DFT results

[DFT-PBEsol] SnCd2Pb2Se5 (P-1), P-1 ordering, 50% unlike pairs: average volume per atom = 26 Å^3/atom
[HSE06+D3(BJ)] Zr3Hf2Se4Te6 (Cm), uniaxial [100] strain of -4.5%: calculated E_gap = 0.0 eV
[PET-OMat-S (machine-learned potential)] Co8W2NbTa (P3m1), -4.5% strain along [1-100], no Poisson relaxation: strain energy = 34.53 meV per atom, uniaxial normal stress (compression negative) = -21.33 GPa
[DFT-PBEsol] CuAu2P (P4/mmm): average DOS within approximately ±0.2 eV of the Fermi level = 0.396 states/eV per atom
[DFT-PBEsol] Ti2ZrSnO8 (P422): median ħω of optical transitions = 6.189 eV
[DFT-PBEsol] CdTi2 (P63/mmc): C13 = 39.55 GPa, C33 = 167.9 GPa, C44 = 37.24 GPa, maximum site-projected spin moment = 0.745 μ_B, VRH Poisson's ratio = 0.313, longitudinal wave speed c_L in a polycrystal = 4.888 km s⁻¹
[HSE06+D3(BJ)] MoNbS4 (Amm2): calculated E_gap = 0.0 eV
[DFT-PBEsol] Pb3HgSe2Te2 (Cmmm): formation energy from the elements = -0.3 eV atom⁻¹
[DFT-r2SCAN] vanadium aluminium carbide (V2AlC) (R-3m): formation energy from the elements = -0.5 eV atom⁻¹ [observed: V2AlC (P63/mmc): formation enthalpy = -188.3 kJ/mol (298 K, from measured equilibrium temperature)]
[MACE-MPA-0 (machine-learned potential)] VNiCo4S8 (R3m): incompressibility = 116 GPa
[rev-vdW-DF2] Bi2Hg3S2Cl8 (C2/m), ε_biax = +1.6% in the (100) plane: CBM effective mass = 1.39 m_e
[DFT-r2SCAN] monoclinic AlNbO4 (C2/m), +1.6% uniaxial strain along [010], other dimensions held: mean nearest-neighbour (NN) spacing = 1.865 Å, shortest bond length from Al to its first coordination sphere = 1.842 Å, distance from Al to its farthest first-shell neighbor = 1.960 Å
[DFT-r2SCAN] AgI3 (R-3m), under 6 GPa pressure (remark: doubtful): length of lattice vector c = 27.25 Å
[DFT-PBEsol] theta-Al2O3 (C2/m), +1.12% shear strain between [100] and [010]: calculated direct band gap = 4.825 eV [observed: unstrained Al2O3 (R-3c): band gap = 8.8 eV]
[SCAN+rVV10] Bi2AsSe2 (C2/m), under 6 GPa pressure: average volume per atom = 25 Å^3/atom
[DFT-r2SCAN] VFeSc2O6 (R3), ε_biax = -1.6% in the (0001) plane: unit cell dimension a = 5.112 Å, length of lattice vector c = 14.17 Å, mass density = 4.548 g/cm^3, mean nearest-neighbour (NN) spacing = 1.970 Å, shortest bond length from O to its first coordination sphere = 1.947 Å, distance from O to its farthest first-shell neighbor = 2.184 Å